## beta-InSe [P63/mmc], sheet, 2 layers
PBE+D3(BJ) results
electron affinity: 4.64 eV
measured: InSe (layered, R3m): electron affinity = 4.45 eV (few layers)

## monoclinic Co3Ni2 (001) [C2/m], 11.6 Å thick layer
WC results
net moment: 1.27 μB/atom

## monoclinic NaGeI3 [P2_1/m], 2D sheet, 2-layer-thick film
r2SCAN+rVV10 results
ionization energy: 6.19 eV

## HfTiSi2 [Pmc21], (010) surface, 15.3 Å film
PET-OMat-S (machine-learned potential) results
surface energy: 2.24 J/m2

## beta-trisilicon tetranitride (0001), 5.8 Å thick layer
HSE06 results
electron affinity: 3.43 eV
measured: Si3N4 (amorphous): electron affinity = 2 eV

## tetragonal CoNiSi4 [P4/mmm], neutral missing Si atom (v(Si)), 24-atom supercell, elemental reference states
PET-OMat-S (machine-learned potential) results
defect formation energy: 1.90 eV

## trigonal Co3ZnSi5 (11-20) [P3m1], 3.8 Å thick layer
PBE results
theoretical band gap: 0.00 eV

## hexagonal Sc2In (10-10) [P6_3/mmc], 17.3 Å thick layer
PBEsol results
work function: 3.78 eV

## trigonal Au2CuSn3 (10-10) [P-3m1], 3.7 Å thick layer
PBE results
work function: 4.37 eV

## tetragonal RuAl2 [I4/mmm], neutral missing Ru atom (v(Ru)), 27-atom supercell
PBE results
mean outward shift of the defect site's first shell of neighbours: -0.026 Å
largest shift of a host atom: 0.070 Å

## TiTaAlC [P-3m1], (11-20) surface, 4.6 Å film
PBE results
density of states within about 0.2 eV of the Fermi level: 0.667 states/eV per atom

## SnGe [R3m]
PET-OMat-S (machine-learned potential) results
energy of formation: 0.09 eV/atom